Simulation summary

Calculations on Zr2CuAs4 in P-4m2 (-1.5% biaxial strain in the (001) plane) with PBEsol yield a volume per atom of 17.8 Å³/atom.

With PBEsol, we obtain for MgGePAs in I2<sub>1</sub>2<sub>1</sub>2<sub>1</sub> (at the lattice parameters of MgSnPAs) a computed bandgap of 0.57 eV.

Calculations on Na<sub>2</sub>Cu<sub>2</sub>SnTe<sub>4</sub> in C2/m with r2SCAN yield a volume per atom of 26.9 Å³/atom.

With SG4, we obtain for NbPt in Pmma (+1.6% uniaxial strain along [001]) a wavenumber of the lowest-lying optical phonon at the Brillouin zone centre (negative if imaginary) of 94.57 cm⁻¹.

With r2SCAN+rVV10, we obtain for SiGe<sub>2</sub>P<sub>4</sub> in Fd-3m an E<sub>form</sub> of 0.21 eV atom⁻¹.

Calculations on SrCd<sub>2</sub>F<sub>6</sub> in P-31m with HSE06 yield a density of 4.670 g/cm3, an average nearest-neighbor distance of 2.265 Å, a unit-cell edge length a of 5.846 Å, a lattice parameter c of 5.123 Å and an average bond length from Cd to its 6 closest atoms of 2.241 Å.

With AM05, we obtain for ScHf<sub>2</sub>Pt<sub>3</sub> in P4/mmm a volume per atom of 17.7 Å³/atom.

Calculations on NbMo7 in Im-3m with r2SCAN-L yield a near-Fermi-level density of states (DOS, window half-width ≈ 0.2 eV) of 0.614 states/eV per atom.

With r2SCAN, we obtain for LaPd<sub>2</sub>Al in Pmmn a density of 7.457 g/cm3, an average nearest-neighbor distance of 2.715 Å, a unit-cell edge length a of 4.384 Å, a b of 6.911 Å, a lattice parameter c of 5.567 Å and a La-site bond length averaged over the 14 nearest neighbours of 3.333 Å.

With DD-r2SCANH, we obtain for Ga<sub>7</sub>P<sub>5</sub>As<sub>2</sub> in R3m a computed E<sub>g</sub>^dir of 2.027 eV.

Calculations on Rb2MnF5Br in I4mm with r2SCAN yield an E<sub>form</sub> of -2.72 eV atom⁻¹.

Calculations on TiRuAl in P-62m with LDA yield a volume per atom of 14.5 Å³/atom.

With OFR2, we obtain for VIr in Cmcm a volume per atom of 13.6 Å³/atom. Experimentally, VIr (P4/mmm) has a volume of 14.00 Å³/atom (diffraction).

Calculations on Zr4CuAg in P4/mmm (on the lattice of Zr4AuAg) with HSE06 yield a near-Fermi-level density of states (DOS, window half-width ≈ 0.2 eV) of 0.500 states/eV per atom.

With PBEsol, we obtain for Sc<sub>2</sub>ZrGaN in P4/mmm a volume per atom of 16.5 Å³/atom.

Calculations on Sc<sub>3</sub>Al in I4/mmm with HSE06 yield an E<sub>form</sub> of -0.25 eV atom⁻¹.